rev-vdW-DF2 gives 1T-tantalum disulphide [P-3m1] (uniaxially strained by -1% along [11-20]) a volume of 19 Å³/atom. Measurements on unstrained TaS2 (Fmm2) find a volume of 35.06 Å³/atom (diffraction). DFT (LDA) predicts that PdIn2 [I4/mcm] (remark: doubtful: it includes the strain energy of another functional's geometry) has a formation energy of -0.4 eV/atom.